Computed values

Task: estimate the GGA-PBEsol result for a (100)-oriented surface of ordered Si$_{0.5}$Sn$_{0.5}$ (space group Pmna, no. 53) (slab thickness 6.3 Å, H-passivated).
Answer: theoretical minimum vertical band gap 1.033 eV

Q: What does HISS give for the (110) surface of CsHO (space group Pnma) (9.2 Å film)?
A: The theoretical minimum vertical band gap is 4.798 eV.

Q: What does r2SCAN+D3(BJ) give for a two-dimensional crystal of ordered HfS$_{0.5}$Se$_{1.5}$ (space group P2/m, no. 10) (2 layers thick)?
A: The theoretical minimum vertical band gap is 1.015 eV.
In experiments on bulk HfS0.5Se1.5 (alloy, P-3m1), the band gap is 1.35 eV (300 K, optical absorption edge).

Task: estimate the HSE result for a (100)-oriented surface of ordered SnS$_{0.2}$Se$_{0.8}$ (space group I4/mmm, no. 139) (d$_{slab}$ = 8.4 Å).
Answer: theoretical minimum vertical band gap 1.189 eV

Q: What does HSE give for a (10-10)-oriented surface of CaAuSb (space group P6$_3$mc, no. 186) (d$_{slab}$ = 12.1 Å)?
A: The theoretical minimum vertical band gap is 0.550 eV.

Q: What does r²SCAN give for ordered Ba$_{0.25}$Ca$_{0.75}$Se (space group P4/mmm, no. 123)?
A: The theoretical minimum vertical band gap is 2.384 eV.

Q: What does HSE give for Gd2S3-type Y2O3 (space group Pnma)?
A: The theoretical minimum vertical band gap is 4.321 eV.
Experiment gives Y2O3 (Ia-3) a band gap of 5.6 eV (approximate value).

Task: estimate the DFT-LDA result for a (010)-oriented surface of CaZrO$_3$ (space group Cmcm, no. 63) (d$_{slab}$ = 15.5 Å).
Answer: theoretical minimum vertical band gap 1.902 eV

Task: estimate the DFT-LDA result for a (11-20)-oriented surface of ordered Rb$_{0.5}$K$_{0.5}$ZnP (space group P-3m1, no. 164) (d$_{slab}$ = 4.0 Å).
Answer: theoretical minimum vertical band gap 1.529 eV

Q: What does r²SCAN give for the (11-20) surface of CsHgTlCl6 (space group P312) (13.7 Å film)?
A: The theoretical minimum vertical band gap is 2.812 eV.

Q: What does HISS give for a two-dimensional crystal of orthorhombic SiAs$_2$ (2 layers thick)?
A: The theoretical minimum vertical band gap is 2.171 eV.

Q: What does rev-vdW-DF2 give for ZrGeSSe3 (space group Cmc21)?
A: The theoretical minimum vertical band gap is 0.738 eV.

Task: estimate the GGA-PBEsol result for a (11-20)-oriented surface of CaZnPH (space group P6$_3$mc, no. 186) (d$_{slab}$ = 6.0 Å).
Answer: theoretical minimum vertical band gap 1.313 eV

Task: estimate the LAK result for the (001) surface of Na2TiO3 (space group C2/c) (7.5 Å film).
Answer: theoretical minimum vertical band gap 3.922 eV

Task: estimate the HISS result for a (010)-oriented surface of Pb$_6$Se$_5$Te (space group C2/m, no. 12) (d$_{slab}$ = 19.6 Å).
Answer: theoretical minimum vertical band gap 0.848 eV

Task: estimate the HSEsol result for a (010)-oriented surface of SrTa$_2$O$_6$ (space group C2/m, no. 12) (d$_{slab}$ = 5.8 Å).
Answer: theoretical minimum vertical band gap 5.483 eV
Measurements on bulk SrTa2O6 (orthorhombic, Pnma) find a band gap of 4.4 eV.

Q: What does HSE12s give for the (001) surface of Ag4SiO4 (space group P42/n) (7.0 Å film)?
A: The theoretical minimum vertical band gap is 1.456 eV.

Task: estimate the PBEsol+D3 result for ordered In$_{0.5}$Ga$_{0.5}$S$_{0.5}$Se$_{0.5}$ (space group Pmn2$_1$, no. 31).
Answer: theoretical minimum vertical band gap 1.446 eV

Task: estimate the GGA-PBEsol result for TiMnRhGe (space group F-43m, no. 216).
Answer: theoretical minimum vertical band gap 0.200 eV

Task: estimate the HSEsol result for a (100)-oriented surface of LaAuO$_3$ (space group P2$_1$/m, no. 11) (d$_{slab}$ = 7.6 Å).
Answer: theoretical minimum vertical band gap 3.293 eV

Task: estimate the HSE result for a (100)-oriented surface of RbNa$_2$SbO$_4$ (space group I-42m, no. 121) (d$_{slab}$ = 5.9 Å).
Answer: theoretical minimum vertical band gap 4.333 eV

Task: estimate the HSE06@PBE result for a (110)-oriented surface of ZnTe (d$_{slab}$ = 17.1 Å).
Answer: theoretical minimum vertical band gap 2.361 eV
In the lab, bulk ZnTe (zinc blende, F-43m) shows a band gap of 2.25 eV.

Q: What does HSE give for NiAs-type BaO (space group P63/mmc)?
A: The theoretical minimum vertical band gap is 3.840 eV.
Measurements on BaO (NaCl type, Fm-3m) find a smallest direct gap of 3.98 eV (single crystal, 2 K, direct gap at X point).

Q: What does HSE12+SOC give for a (010)-oriented surface of artroeite (H$_2$PbAlO$_2$F$_3$) (d$_{slab}$ = 11.6 Å) (remark: doubtful)?
A: The theoretical minimum vertical band gap is 5.728 eV.

Task: estimate the GGA-PBEsol result for the (010) surface of NaO (space group Immm) (4.8 Å film).
Answer: theoretical minimum vertical band gap 1.633 eV

Task: estimate the GW (G₀W₀@r2SCAN) result for Al$_2$Si$_2$P$_3$Br$_3$ (space group P31m, no. 157).
Answer: theoretical minimum vertical band gap 3.510 eV

Task: estimate the HSE12s result for SnS$_2$ (space group R-3m, no. 166).
Answer: theoretical minimum vertical band gap 2.621 eV
Measurements on SnS2 (CdI2 type, P-3m1) find a smallest direct gap of 2.88 eV (single crystal, forbidden direct transitions, optical absorption).

Task: estimate the HSE result for a (010)-oriented surface of ScSbTe$_3$ (space group Pnma, no. 62) (d$_{slab}$ = 6.3 Å).
Answer: theoretical minimum vertical band gap 0.912 eV

Q: What does r2SCAN+D4 give for ordered Mg$_{0.25}$Hg$_{0.5}$Zn$_{0.25}$Te (space group R3m, no. 160)?
A: The theoretical minimum vertical band gap is 0.338 eV.

Q: What does HSE12 give for Ba$_2$Y$_2$O$_5$ (space group C2/m, no. 12)?
A: The theoretical minimum vertical band gap is 5.022 eV.

Task: estimate the GGA-PBEsol result for a (11-20)-oriented surface of LiVSe$_2$ (space group R3m, no. 160) (d$_{slab}$ = 10.1 Å).
Answer: theoretical minimum vertical band gap 0.485 eV

Q: What does optPBE-vdW give for a (010)-oriented surface of ordered Ga$_{0.8}$Al$_{0.2}$P$_{0.6}$Sb$_{0.4}$ (space group Cm, no. 8) (d$_{slab}$ = 4.0 Å)?
A: The theoretical minimum vertical band gap is 1.706 eV.